DFT results

| Formula | Space group | Case | Theory | Remark | Result | experiment |
|---|---|---|---|---|---|---|
| tetragonal SnTi2 | #139 | +1.2% [001]/[100] shear strain | PBEsol | - | computed VBM–CBM gap 0.00 eV | - |
| HgSb2Se2Cl2 | C2/m | +1.6% biaxial strain in the (001) plane | HSE06 | - | computed min. direct gap 1.456 eV | - |
| rhombohedral zirconium monoarsenide | #160 | - | SevenNet-0 (machine-learned potential) | - | atomic volume 20.7 Å^3/atom | ZrAs (P63/mmc): volume = 20.16 Å³/atom (diffraction) |
| tetragonal Sr2TeH2 | #139 | - | r2SCAN-L | - | atomic volume 22.4 Å^3/atom | - |
| trigonal ScAgS2 | #156 | in the unit cell of AgAlS2 | r2SCAN-L | - | computed VBM–CBM gap 1.16 eV | - |
| triclinic GaAlCdSe3Te | #1 | - | HSE06 | - | computed min. direct gap 2.520 eV | - |
| In5P2As2Sb | Imm2 | - | r2SCAN+D4 | doubtful: it includes the strain energy of another functional's geometry | ΔHf -0.32 eV per atom | - |
| tetragonal Cu2BeSiS4 | #121 | - | PET-OMAD-S (machine-learned potential) | - | atomic volume 16.3 Å^3/atom | - |
| monoclinic BiSrSe3 | #12 | - | PET-OMat-S (machine-learned potential) | without LO-TO splitting | highest Γ-point phonon frequency 211 cm⁻¹ | - |
| tetragonal Sr2TeF2 | #139 | - | PBEsol | - | single-crystal elastic constant C13 31.44 GPa; single-crystal elastic constant C33 81.25 GPa; single-crystal elastic constant C44 22.19 GPa; Poisson's ratio (Voigt–Reuss–Hill average) 0.278; longitudinal wave velocity of the polycrystalline aggregate 4.107 km s⁻¹; S-wave velocity of the polycrystalline material 2.277 km s⁻¹ | - |
| Sr2Y2AgAuSe6 | Amm2 | - | WC | doubtful: it includes the strain energy of another functional's geometry | excess enthalpy over a mechanical mixture of Cmcm SrYAgSe3 and Cmcm SrYAuSe3 -0.404 meV atom⁻¹ | - |
| tetragonal Nb4Ta3 | #139 | (110)-plane biaxial strain: +0.75% | HSEsol | - | atomic volume 17.6 Å^3/atom | - |
| rhombohedral ReWTe4 | #160 | - | r2SCAN+rVV10 | - | DOS within ~0.2 eV of EF 0.464 states/eV per atom | - |
| tetragonal CdCs2H4 | #139 | - | WC | - | conduction-band effective mass 0.33 m_e | - |
| orthorhombic SnNi4Y | #65 | - | LDA+U+SOC | - | DOS within ~0.2 eV of EF 0.761 states/eV per atom | - |
| tetragonal Zn2Au5Ag | #139 | - | PET-MAD-S 1.6 (machine-learned potential) | - | single-crystal elastic constant C44 30.38 GPa; Poisson's ratio (Voigt–Reuss–Hill average) 0.420; longitudinal wave velocity of the polycrystalline aggregate 2.955 km s⁻¹; S-wave velocity of the polycrystalline material 1.096 km s⁻¹; θD from the mean sound velocity 144.8 K | - |
| triclinic OsLiCl6 | #2 | - | M08-SO | - | largest atomic spin magnetic moment 2.534 μB | - |
| LiTiRhPb | F-43m | - | PBEsol | - | ε(0) 36.0 | - |
| tetragonal InAgAt4 | #82 | - | AM05 | - | computed min. direct gap 1.279 eV | - |
| Mo2N | P63/mmc | - | HSE12s+SOC | - | atomic volume 11.7 Å^3/atom | Mo2N (I41/amd): volume = 11.76 Å³/atom (diffraction) |
| orthorhombic Ga2Al2P2NSb | #25 | - | HSE06 | - | DOS within ~0.2 eV of EF 0.053 states/eV per atom; G_VRH 51.29 GPa; Young's modulus (Voigt–Reuss–Hill average) 128.7 GPa; Poisson's ratio (Voigt–Reuss–Hill average) 0.255; longitudinal wave velocity of the polycrystalline aggregate 6.059 km s⁻¹; S-wave velocity of the polycrystalline material 3.475 km s⁻¹ | - |
| Heusler Co2MnGa | Fm-3m | +1.6% uniaxial strain along [110], other dimensions held | PBEsol | - | lowest Γ-point phonon frequency excluding acoustic modes (imaginary reported as negative) 220.0 cm⁻¹ | - |
| orthorhombic Cu3Mo | #59 | - | optPBE-vdW | - | ΔHf 0.35 eV per atom | - |
| rhombohedral ZnBa2Si | #160 | - | PET-OMAD-S (machine-learned potential) | without LO-TO splitting | highest Γ-point phonon frequency 282 cm⁻¹ | - |
| hexagonal lead aluminate | #182 | - | MVS | - | conduction-band effective mass 0.85 m_e | - |
| SrCaMgPAs | Cmc21 | at 1 GPa | PBEsol | - | lowest Γ-point phonon frequency excluding acoustic modes (imaginary reported as negative) 80.95 cm⁻¹ | - |
| trigonal NbTaV | #156 | - | PET-OMat-S (machine-learned potential) | - | G_VRH 18.08 GPa; Young's modulus (Voigt–Reuss–Hill average) 52.41 GPa; single-crystal elastic constant C11 191.4 GPa; single-crystal elastic constant C12 168.6 GPa; single-crystal elastic constant C13 154.4 GPa; single-crystal elastic constant C33 208.7 GPa | - |
| tetragonal AgHf3 | #123 | - | LAK | - | atomic volume 22.0 Å^3/atom | - |
| trigonal Zr2PtS3Se3 | #156 | - | MACE-MPA-0+D3(BJ) (machine-learned potential) | - | single-crystal elastic constant C44 11.61 GPa; Poisson's ratio (Voigt–Reuss–Hill average) 0.271 | - |
| cubic GaMn2Cr | #225 | (001)-plane biaxial strain: -1.2% | PBEsol | doubtful | atomic volume 11.2 Å^3/atom | - |
| PNO | Cc | - | PET-OMAD-S+D3(BJ) (machine-learned potential) | - | atomic volume 12.3 Å^3/atom | - |
| triclinic AuRbSe2O8 | #2 | - | r2SCAN | - | volumetric mass density 4.863 g/cm3; mean nearest-neighbour distance 1.788 angstrom; unit cell dimension a 4.342 angstrom; lattice parameter b 5.238 angstrom; c lattice constant 9.201 angstrom; average distance from Se to its 4 nearest neighbors 1.661 angstrom | - |